Crystal	Symmetry	System	Method	Remark	Result	experiment
ordered Sn0.5Ge2.5C	Cmm2	-	DFT (PBEsol)	-	lowest optical phonon at the zone centre (negative if imaginary) 72.76 cm⁻¹	-
In3GaAl2N6	P3m1	-	HSE06 hybrid DFT	-	lowest optical phonon at the zone centre (negative if imaginary) 57.24 cm⁻¹	-
ordered CaSe0.5Te0.5	P-6m2	-	DFT-LDA	-	lowest optical phonon at the zone centre (negative if imaginary) 67.37 cm⁻¹	-
LaNiGe	P-6m2	-	DFT (PBEsol)	-	lowest optical phonon at the zone centre (negative if imaginary) 97.03 cm⁻¹; resistivity from phonons at 300 K (in the basal plane) 48.04 μΩ cm; resistivity from phonons at 300 K (along c) 186.3 μΩ cm; electron-phonon coupling constant λ 0.926; electrons' mean free path at 300 K 2.663 nm	-
CsKH2Cl4	I422	-	DFT-LDA	-	lowest optical phonon at the zone centre (negative if imaginary) 40.37 cm⁻¹	-
zinc blende AlP	F-43m	+1.5% biaxial strain in the (111) plane	r2SCAN meta-GGA	-	lowest optical phonon at the zone centre (negative if imaginary) 424.7 cm⁻¹; mean electronic relative permittivity 7.361; mean lattice thermal conductivity at 300 K 99.55 W/(m K); lattice thermal conductivity across the c axis at 300 K 97.91 W/(m K); lattice thermal conductivity along the c axis at 300 K 102.8 W/(m K); mean lattice thermal conductivity at 300 K with a single isotope of each element 99.55 W/(m K)	unstrained AlP (F-43m): electronic permittivity 7.54; unstrained AlP (cubic, F-43m): thermal conductivity 92 W/(m K); unstrained AlP (sphalerite, F-43m): thermal conductivity 92 W/(m K) (300 K)
MgPb4S5	R-3m	-	HISS	-	lowest optical phonon at the zone centre (negative if imaginary) 31.24 cm⁻¹	-
Cu2PtTi	P4/mmm	on the lattice of HfPtCu2	DFT (PBEsol)	-	lowest optical phonon at the zone centre (negative if imaginary) 81.53 cm⁻¹	-
Rh4Ti	I4/mmm	on the lattice of CrRh4	r2SCAN meta-GGA	-	lowest optical phonon at the zone centre (negative if imaginary) 87.54 cm⁻¹	-
InS	Pnnm	-1.5% biaxial strain in the (010) plane	r2SCAN meta-GGA	-	lowest optical phonon at the zone centre (negative if imaginary) 42.05 cm⁻¹; mean electronic relative permittivity 8.079; long-wavelength refractive index (mean over directions) 2.842	-
CdLiPS4	I-4	-	DFT (PBEsol)	-	lowest optical phonon at the zone centre (negative if imaginary) 56.27 cm⁻¹; mean electronic relative permittivity 4.827; long-wavelength refractive index (mean over directions) 2.197; birefringence (extraordinary less ordinary index) 0.015	-
Y2Se3	C2/m	+3% biaxial strain in the (001) plane, other dimensions held	PET-OMat-S (machine-learned potential)	-	lowest optical phonon at the zone centre (negative if imaginary) 61.41 cm⁻¹	-
NbCo2Si2	I4/mmm	+0.8% biaxial strain in the (100) plane	HSE06 hybrid DFT	-	lowest optical phonon at the zone centre (negative if imaginary) 146.4 cm⁻¹	-
WMoSe4	Cm	at 2 GPa	r2SCAN+D3(BJ)	-	lowest optical phonon at the zone centre (negative if imaginary) 105.0 cm⁻¹	-
Al4MgSr	P6/mmm	-1% uniaxial strain along [11-20]	HISS	-	lowest optical phonon at the zone centre (negative if imaginary) 93.38 cm⁻¹	-
Sc2ZrPt3	Immm	-	DFT (PBEsol)	-	lowest optical phonon at the zone centre (negative if imaginary) 66.26 cm⁻¹	-
AgAuZr2	Cmmm	-	HSE06 hybrid DFT	doubtful: it relaxed to a cell whose proportions differ from the given one's by over 8%	lowest optical phonon at the zone centre (negative if imaginary) 80.10 cm⁻¹	-
W3MoS2Se6	P3m1	+0.75% biaxial strain in the (0001) plane	rVV10	-	lowest optical phonon at the zone centre (negative if imaginary) 15.36 cm⁻¹	-
Ag5Ti	P4/mmm	-	EAM (force field)	-	lowest optical phonon at the zone centre (negative if imaginary) 55.04 cm⁻¹	-
ordered GaSbS1.5Te1.5	R-3m	-	r2SCAN+D3(BJ)	-	lowest optical phonon at the zone centre (negative if imaginary) -148.4 cm⁻¹	-
SnSe2	P21	-	SevenNet-0 (machine-learned potential)	-	lowest optical phonon at the zone centre (negative if imaginary) 19.36 cm⁻¹	-
Heusler AlCo2Ti	Fm-3m	+2% uniaxial strain along [110]	DFT (PBEsol)	-	lowest optical phonon at the zone centre (negative if imaginary) 212.0 cm⁻¹	-
ordered Cd0.75Zn0.25O	P-43m	+1% biaxial strain in the (110) plane	WC	-	lowest optical phonon at the zone centre (negative if imaginary) 77.95 cm⁻¹	-
Sc7GaN8	I4/mmm	-	DFT (PBEsol)	-	lowest optical phonon at the zone centre (negative if imaginary) 79.26 cm⁻¹	-